Simulation summary

According to SOGGA, RuNiPtAl (F-43m) has a DOS near EF (about ±0.2 eV) of 1.434 states/eV per atom and a mean carrier speed at the Fermi energy of 1.645 10⁵ m/s. At the PBEsol level, AgNi (P4/mmm) shows a softest optical mode frequency at q = 0 (negative if unstable) of 172.4 1/cm, a RI at 589 nm of 2.383, a RI at 193 nm of 1.244 and an extinction coefficient at 193 nm of 1.442. When unstrained Tl3AsS3 (R3m) is measured, the volume is 26.41 Å³/atom (diffraction). According to SevenNet-0 (machine-learned potential), Tl₃AsS₃ (R3m) ((0001) plane strained biaxially by -1.6%) (remark: doubtful: it relaxed to a cell whose proportions differ from the given one's by over 8%) has an atomic volume of 29.0 Å^3/atom. Experimentally, unstrained TiPdGe (P-62m) has a volume of 15.52 Å³/atom (293 K, diffraction). At the MACE-MPA-0 (machine-learned potential) level, TiPdGe (Pnma) ((100) plane strained biaxially by -1.5%) shows an atomic volume of 15.5 Å^3/atom. At the HSE06 level, Mg₂SnZnO₄ (P2/m) (P = 8 GPa) shows a lattice constant a of 5.370 Å, a lattice parameter b of 3.030 Å, a unit-cell edge length c of 5.669 Å, a ρ_calc of 5.714 g/cm3, a ⟨dNN⟩ of 2.111 Å and a minimum first-shell distance around Zn of 2.134 Å. According to r2SCAN+D3(BJ), RuN₃O₃Cl (P6₃mc) has a calculated Eg^dir of 1.420 eV. When CrCl3 (P3212) is measured, the volume is 22.60 Å³/atom (diffraction). At the WC level, CrCl₃ (Pm-3m) (remark: not the ground state) shows an atomic volume of 25.3 Å^3/atom. According to MACE-MPA-0 (machine-learned potential), BiO₂ (I4₁/amd) has a relative energy (rutile phase = 0) of 13.14 meV/atom. According to r2SCAN, Ag₈Li (P-3m1) (-0.75% uniaxial strain parallel to [0001]) has a DOS near EF (about ±0.2 eV) of 0.265 states/eV per atom, an elastic strain energy of 0.429 meV/atom and a stress along the uniaxial loading direction (positive for tension) of -0.893 GPa. At the r2SCAN level, UCoAl (P-62m) ((0001) plane strained biaxially by +2.25%) (remark: doubtful) shows a DOS near EF (about ±0.2 eV) of 0.719 states/eV per atom and a near-EF spin polarization of 2.84 %. At the DD-PBE0 level, PbCd₂STe₂ (Imm2) shows a calculated Eg^dir of 1.846 eV. According to PBEsol, SnMg₂F₆ (P-62m) (+0.5% uniaxial strain parallel to [0001]) has a calculated Eg^dir of 4.116 eV. At the LDA level, Nb₂Co₃Zn₂ (R-3m) (non-spin-polarized) (remark: doubtful: it includes the strain energy of another functional's geometry) shows a total energy with respect to the ferromagnetically initialised solution of 2.00 meV per Co atom. According to EAM (force field), Co₅PtCu (I4mm) (remark: without LO-TO splitting) has a top zone-centre optical mode of 301 1/cm. At the PET-MAD-S 1.6 (machine-learned potential) level, Mg₅CdS₂Se₄ (P1) shows an E_f of -1.41 eV/atom. In the lab, unstrained YSi2 (phase not stated) shows a band gap of 0 eV (metallic, no gap). At the HSE06 level, YSi2 (P6/mmm) (+2% uniaxial strain along [0001], other dimensions held) shows a calculated energy band gap of 0.00 eV.